First-principles data

## Bi2RuScO6 in R3, on the lattice of Bi2RuFeO6
DFT-PBEsol results
net spin moment: 0.10 μ_B/atom

## 2H-SnS2, +5.4% shear strain between [1-100] and [0001]
PET-OMat-S+D3(BJ) (machine-learned potential) results
ΔE vs. the undeformed cell: 1.195 meV per atom
shearing stress: 0.324 GPa

## TaWSSe3 in P3m1, -1% uniaxial strain along [11-20]
PBE+D3(BJ) results
atomic volume: 19.8 Å^3/atom

## Lu2Fe8Si in Amm2
DFT-PBE results
formation enthalpy: -0.16 eV atom⁻¹

## wurtzite InAs in P63mc
PBE0 results
calculated Eg^dir: 1.270 eV
measured: InAs (wurtzite, P63mc): band gap 0.44 eV (nanostructure, 300 K, polarized photocurrent spectroscopy)

## CsRbAgBiCl6 in F-43m
MACE-MPA-0 (machine-learned potential) results
formation enthalpy: -1.45 eV atom⁻¹

## Sb2Se2Te in R3m
optB88-vdW results
formation enthalpy: -0.22 eV atom⁻¹

## KMgAs in P4/nmm
AM05 results
lowest Γ-point phonon frequency excluding acoustic modes (imaginary reported as negative): 100.0 cm⁻¹

## Sn7Si in P3m1, +0.75% biaxial strain in the (0001) plane
DFT (r2SCAN) results
ΔE vs. the undeformed cell: 1.253 meV per atom
average in-plane normal stress (+ tensile, − compressive): 0.778 GPa

## AuO4I in I-42m
revPBE+D3(BJ) results
atomic volume: 16.8 Å^3/atom

## Cs2SnPbCl3Br3 in Pm, at 1.5 GPa
DFT (LDA) results
hole conductivity effective mass (directional harmonic mean): 0.167 m0

## Pt2NiIn in C2/m
DFT-PBE results
DOS near EF (about ±0.2 eV): 0.723 states/eV per atom
avg. Fermi velocity vF: 4.093 10⁵ m/s

## 2H-SiC in P63mc, started as wurtzite
r2SCAN+D4 results
remark: doubtful: it includes the strain energy of another functional's geometry
formation enthalpy: -0.38 eV atom⁻¹
measured: SiC (phase not stated): formation enthalpy -15 kcal/mol (298 K)

## ordered AlP0.5As0.5 in R3m, on the lattice of Ga2PAs
DFT-PBEsol results
bulk modulus K: 84 GPa

## rhombohedral GeSe, +1% biaxial strain in the (0001) plane
DFT-PBEsol results
atomic volume: 22.0 Å^3/atom
measured: unstrained GeSe (Pnma): volume 22.57 Å³/atom (diffraction)

## Ba2AlTaO6 in P4/mmm, +2% biaxial strain in the (001) plane, other dimensions held
DFT (r2SCAN) results
remark: doubtful
electron effective mass m*: 0.46 m0

## CoFeB in Ima2
MACE-MPA-0 (machine-learned potential) results
bulk modulus K: 240 GPa

## ZnSnF6 in Pm, -4.5% biaxial strain in the (100) plane
r2SCAN+rVV10 results
calculated Eg: 3.06 eV

## Pt5Pd2NiSi8 in Pm, +2.4% uniaxial strain along [010]
DFT-PBEsol results
DOS near EF (about ±0.4 eV): 0.274 states/eV per atom

## CoPtGeSi in P21
DFT-PBE results
mass per unit volume: 10.38 g/cm^3
unit-cell parameter a: 4.529 Å
cell parameter along the b axis: 4.472 Å
c-axis lattice parameter: 5.622 Å
∠(a, c) of the conventional cell: 94.84 degrees
⟨d⟩ from the Co site to its 4 NNs: 2.406 Å

## HfWC2 in R-3m
PW91 results
DOS near EF (about ±0.4 eV): 0.285 states/eV per atom

## ordered InP0.5Sb0.5 in P3m1, +1.5% uniaxial strain along [0001], other dimensions held
DFT-PBE results
mean NN distance: 2.677 Å
shortest Sb nearest-neighbour distance: 2.807 Å
distance from antimony to the furthest atom in its first coordination sphere: 2.902 Å

## Ti2VCN2 in Imm2
PET-OMAD-S (machine-learned potential) results
remark: without LO-TO splitting
highest phonon wavenumber at q = 0 (without LO–TO splitting): 694 cm⁻¹

## Nb3VO8 in Cmmm
DFT (r2SCAN) results
atomic volume: 11.5 Å^3/atom